Simulation summary

Li2AgPb (F-43m), (110) facet, 4.7 Å film
functional: PET-MAD-S 1.6 (machine-learned potential)
surface energy γ: 0.6 J m-2

wurtzite InP (P6_3mc), (10-10) facet, 14.6 Å film
functional: revPBE
ionisation energy: 5.1 eV
lab value: InP (phase not stated): ionisation energy = 5.69 eV (photothreshold)

PbGe (F-43m)
functional: PET-OMAD-S (machine-learned potential)
atomic volume: 32 Å^3/atom

HfTiC (R3m)
functional: PET-OMAD-S (machine-learned potential)
atomic volume: 15 Å^3/atom

alpha-NaFeO2-type SrHfN2 (R-3m), (11-20) facet, 4.9 Å film
functional: PET-MAD-S 1.6 (machine-learned potential)
surface energy γ: 2.0 J m-2

AgCu2Cl3 (I-4m2), (100) surface, 5.7 Å film
functional: PBEsol
surface energy γ: 0.0 J m-2

K6MnSe4 (P6_3mc)
functional: HSE06
calculated widest band gap in the vicinity of the Fermi level: 2.405 eV
calculated energy gap between occupied and unoccupied states: 2.405 eV
largest single-site spin moment (m_max): 4.426 μB

Sn3Ge4Si5 (P3m1), neutral Ge-on-Sn antisite (site 3 of 3), 36-atom cell
functional: r2SCAN
avg. 1NN radial relaxation around the defect (+ outward, − inward): -0.141 angstrom
displacement d_max of the most displaced host atom: 0.142 angstrom

inverse Heusler Mn2RuSi
functional: rev-vdW-DF2
remark: doubtful: the average over energy may be far from the value at the Fermi level itself, and can even change the other way
DOS spin polarization near EF: 67.74 %

FeOCl (P2/c), Sn substituting for Fe, 1 in 12
functional: rev-vdW-DF2
unit-cell edge length a: 3.380 angstrom
cell length b: 7.836 angstrom
c-axis lattice parameter: 4.962 angstrom
mean dopant-site bond length (CN = 2): 2.035 angstrom
relative change in volume per atom: 2.295 %

PbSb2O6 (P-31m)
functional: MACE-MPA-0 (machine-learned potential)
G_Hill: 43.26 GPa
aggregate Young's modulus Y (VRH): 111.5 GPa
c11: 202.9 GPa
c12: 90.27 GPa
c13: 45.83 GPa
c33: 96.76 GPa

NbSi3C4 (P3m1), neutral Li at an interstitial site (Li_i), 32-atom cell, from the pure elements
functional: r2SCAN
remark: doubtful
formation energy: 0.9 eV

galena (PbS) (Fm-3m)
functional: PBE
atomic volume: 27 Å^3/atom
lab value: volume = 26.06 Å³/atom (250 K, diffraction)

LaYO3 (P-3m1), La-site Ba (BaLa), 1 in 6
functional: PBE
unit-cell edge length a: 3.860 angstrom
c-axis lattice parameter: 12.13 angstrom
mean dopant-site bond length (CN = 7): 2.780 angstrom
relative change in volume per atom: 3.231 %

CoCuSi2 (Pmc21), (010) surface, 11.3 Å film
functional: PBEsol
surface energy γ: 1.9 J m-2

ordered Ge1.5Si1.5N4 (Pm), N-site O (ON) (site 7 of 8), 1 in 16
functional: r2SCAN
substitutional energy: 1.0 eV

BeZn2S3 (P3m1), (11-20) facet, 5.5 Å film
functional: LAK
E_vac − E_CBM: 3.4 eV

HfSe (P-6m2), (11-20) surface, 5.2 Å film
functional: rSCAN
remark: doubtful: it includes the strain energy of another functional's geometry
surface energy γ: 1.4 J m-2

zinc-blende AlP (F-43m)
functional: PET-MAD-S 1.6+D3(BJ) (machine-learned potential)
K0: 82 GPa
lab value: bulk modulus = 95 GPa

Al2GaP2As (P3m1)
functional: HSE06+D3(BJ)
calculated direct band gap: 2.447 eV

Sr2Pb3 (P4/mbm), (100) facet, 12.6 Å film
functional: optB88-vdW
E_vac − EF: 3.2 eV

WSTe (Cm)
functional: r²SCAN+D3(BJ)-ATM
calculated direct band gap: 1.508 eV

PdPtGe2 (Pmc2_1)
functional: LDA
ΔEf: -0.5 eV/atom

Si3As3N (P6_3/m), (0001) facet, 9.6 Å film
functional: PBEsol+D3(BJ)
ionisation energy: 5.2 eV